First-principles data

1. CdI2-type TiTe2: vdW-DF3-opt1 bulk modulus K 38 GPa; vs experiment: bulk modulus 28.6 GPa (1T, CdI2-type trigonal, powder, high-pressure synchrotron XRD)